According to GGA-PBEsol, Ca1 O6 Sr1 Ti2 [Fm-3m] has a volume of 11.5 Å³/atom.
According to GGA-PBEsol, AuBS2 [P3m1] has a calculated band gap of 0.00 eV.
According to SevenNet-l3i5 (machine-learned potential), LuYAl2O6 [I-42m] has a volume of 10.1 Å³/atom.
At the WC level, Fe5 Pd4 Pt1 [P4/mmm] shows a density of states within about 0.2 eV of the Fermi level of 0.634 states/eV per atom, a spin polarisation near the Fermi level of -53.65 % and a largest spin moment on one atom of 2.975 μB.
According to r²SCAN, HgTe [P3221] (-0.5% biaxial strain in the (0001) plane) has a volume of 32.5 Å³/atom. As measured, unstrained HgTe (F-43m) has a volume of 33.85 Å³/atom (diffraction).
According to GGA-PBEsol, Lu3ZrP4 [Pm-3m] has an energy of formation of -1.58 eV/atom.
At the PET-OMat-S (machine-learned potential) level, B1 N1 [Fmm2] (remark: doubtful: it includes the strain energy of another functional's geometry) shows an energy relative to the P63/mmc structure of -6.93 meV/atom.
According to HSE06, Pt1 S10 Sn4 [P-3m1] has a calculated band gap of 1.35 eV.
According to GGA-PBEsol, 2H-CuInO2 [P63/mmc] (-2.4% biaxial strain in the (0001) plane) has a volume of 13.2 Å³/atom. As measured, unstrained CuInO2 (R-3m) has a volume of 13.60 Å³/atom (diffraction).
According to HSE06, cubic BaTiO<sub>3</sub> has a calculated smallest direct gap of 3.124 eV. As measured, BaTiO3 (Pm-3m) has a band gap of 3.41 eV (thermal gap from high-temperature equilibrium conductivity (above 600 C), conductivity minimum vs PO2).
At the WC level, Hf1 O8 Ti1 Zr2 [Cm] shows an energy of formation of -3.48 eV/atom.
At the GGA-PBEsol level, YAl4BN6 [P3m1] shows a density of 3.745 g/cm³, a mean distance to the nearest neighbour of 1.839 Å, a lattice constant a of 3.120 Å, a lattice constant c of 15.35 Å and a mean distance from the Y site to its 4 nearest neighbours of 2.142 Å.